HfSSe [#156] by PBE+D3(BJ) (remark: doubtful) → atomic volume 23 Å3/atom
SrCaS2 [#166] by MACE-MPA-0 (machine-learned potential) → atomic volume 26 Å3/atom
IrCo2Ga3 [P4/mmm], at 9 GPa by DFT (PBEsol) → atomic volume 12 Å3/atom
yellow InI3 by DFT-LDA → atomic volume 38 Å3/atom
CsTlIF2 [Imm2] by DFT (PBE) → atomic volume 34 Å3/atom
Ir2PtNiSi4 [Pm], +2.4% uniaxial strain along [100] by PET-OMat-S (machine-learned potential) → atomic volume 14 Å3/atom
LiBe2Ge2 [P4/nmm] by PET-OMAD-S (machine-learned potential) → atomic volume 14 Å3/atom
Ga4As3N [P-43m] by GFN1-xTB (tight binding) → atomic volume 21 Å3/atom
KZnSb [#186] by DFT-LDA → atomic volume 33 Å3/atom; vs experiment: KZnSb (P63/mmc): volume = 31.24 Å³/atom (diffraction)
B2 MgRh by r2SCAN meta-GGA → atomic volume 15 Å3/atom; vs experiment: volume = 14.88 Å³/atom (diffraction)
Ag2CoAl [P4/mmm], at 4 GPa by PET-OMAD-S (machine-learned potential) → atomic volume 14 Å3/atom
Zn3Bi2 [#224] by DFT (PBE) → atomic volume 29 Å3/atom
brookite TiO2 [Pbca], -2% uniaxial strain along [001] by DFT (PBE) → atomic volume 11 Å3/atom; vs experiment: unstrained TiO2 (Pbca): volume = 10.72 Å³/atom (diffraction)
ScNi5 [#191] by DFT (PBE) → atomic volume 13 Å3/atom; vs experiment: volume = 12.34 Å³/atom (diffraction)
Sr2InNbO6 [Fm-3m] by DFT-LDA → atomic volume 13 Å3/atom; vs experiment: Sr2InNbO6 (P21/c): volume = 13.35 Å³/atom (diffraction)
CsRbBa2I6 [#123], at 2 GPa by DFT (PBEsol) → atomic volume 52 Å3/atom
NiI2 [C2/m], -2.4% uniaxial strain along [100] by rVV10 → atomic volume 29 Å3/atom
VO2 [I41/amd], at 3 GPa by DFT (PBE) → atomic volume 11 Å3/atom; vs experiment: VO2 (P21/c) at ambient pressure: volume = 9.84 Å³/atom (diffraction)
pyrochlore Bi2Os2O7, +1.5% biaxial strain in the (001) plane by DFT (PBEsol) → atomic volume 13 Å3/atom
HgZn3S3Te [#8], +1.5% uniaxial strain along [001] by DFT (PBEsol) → atomic volume 23 Å3/atom
Cd4HgSe2Te3 [#44] by DFT (PBEsol) → atomic volume 32 Å3/atom
BiScO3 [#99] by DFT-LDA → atomic volume 14 Å3/atom; vs experiment: BiScO3 (C2): volume = 13.73 Å³/atom (diffraction)
L12 Au3Ni, at 2 GPa by PET-OMat-S (machine-learned potential) → atomic volume 16 Å3/atom
Sc2GeSiO7 [Cm], at 4 GPa by DFT (PBE) → atomic volume 12 Å3/atom
TaPbSe2 [#187] by rev-vdW-DF2 → atomic volume 25 Å3/atom; vs experiment: volume = 23.96 Å³/atom (diffraction)
Ca2TiSnO6 [#123] by PBEsol+U → atomic volume 12 Å3/atom
RuCoNi2Si8 [#99] by MACE-MPA-0 (machine-learned potential) → atomic volume 14 Å3/atom
HfTiO4 [P21/c], +1% uniaxial strain along [100] by DFT (PBEsol) → atomic volume 11 Å3/atom
InAlP2 [#156], +1% biaxial strain in the (0001) plane by PBE+D3 → atomic volume 23 Å3/atom
BaSrMg4Bi4 [#164], +2.4% uniaxial strain along [1-100] by DFT (PBE) → atomic volume 34 Å3/atom
Ba2PbZrO6 [#123] by DFT (PBEsol) → atomic volume 15 Å3/atom
GaAl3In2N6 [P3m1] by PET-MAD-S 1.6 (machine-learned potential) → atomic volume 12 Å3/atom